Simulation summary

GFN1-xTB (tight binding) run on Ga3AlAs4 (Pm) finished: mean atomic volume = 23.4 Å3/atom
PET-OMAD-S (machine-learned potential) run on InAl2As2Sb (Imm2) finished: mean atomic volume = 26.4 Å3/atom
PET-OMat-S+D3(BJ) (machine-learned potential) run on 1T-HfSe2 finished: mean atomic volume = 24.3 Å3/atom
DFT-LDA run on Pb4TeSe3 (Pm-3m) finished: mean atomic volume = 28.3 Å3/atom
DFT (PBE) run on Ni2B (I4/mcm) finished: mean atomic volume = 8.8 Å3/atom [lab value: volume 8.82 Å³/atom (diffraction)]
PET-OMat-S (machine-learned potential) run on Ti2SiO6 (C2) finished: mean atomic volume = 18.1 Å3/atom
SevenNet-0+D3(BJ) (machine-learned potential) run on BaSrTe2O6 (Pm) finished: mean atomic volume = 17.6 Å3/atom
r2SCAN meta-GGA run on AuCu3Sn4 (P-3m1) finished: mean atomic volume = 19.6 Å3/atom
DFT (PBEsol) run on InGa2Al3As3P3 (P1) finished: mean atomic volume = 22.3 Å3/atom
PET-OMat-S (machine-learned potential) run on MgTe (F-43m) finished: mean atomic volume = 34.5 Å3/atom [lab value: MgTe (P63mc): volume 32.42 Å³/atom (diffraction)]
rigid-ion Morse (force field) run on SnGeO4 (P2/c) finished: mean atomic volume = 10.5 Å3/atom
DFT (PBE) run on Y2C electride finished: mean atomic volume = 22.9 Å3/atom [lab value: volume 22.71 Å³/atom (diffraction)]
r²SCAN+rVV10 run on In4AsN3 (P-43m) finished: mean atomic volume = 18.2 Å3/atom
RPBE run on Hg2Mg3S4Se (R3m) finished: mean atomic volume = 26.6 Å3/atom
SevenNet-l3i5 (machine-learned potential) run on LiAgH2F4 (P2/m) finished: mean atomic volume = 11.5 Å3/atom
DFT (PBEsol) run on CdHgZnTe3 (Imm2) finished: mean atomic volume = 31.9 Å3/atom
DFT (PBE) run on Na3LiC4 (Pmm2) finished: mean atomic volume = 16.7 Å3/atom
r2SCAN meta-GGA run on InN finished: mean atomic volume = 15.6 Å3/atom [lab value: volume 15.39 Å³/atom (diffraction)]
PW91 run on zincblende SiGe (F-43m) finished: mean atomic volume = 22.0 Å3/atom
MACE-MPA-0 (machine-learned potential) run on Mg2CdZn3O6 (C2) finished: mean atomic volume = 13.0 Å3/atom
PBE+D3(BJ) run on 2H-VS2 (P63/mmc) finished: mean atomic volume = 16.5 Å3/atom
DFT-LDA run on GeBiSbTe4 (R3m) finished: mean atomic volume = 30.4 Å3/atom
PET-OMAD-S (machine-learned potential) run on Cu2ScInW4O16 (C2) finished: mean atomic volume = 11.4 Å3/atom
MACE-MPA-0 (machine-learned potential) run on Si3GeC4 (Pm-3m) finished: mean atomic volume = 9.2 Å3/atom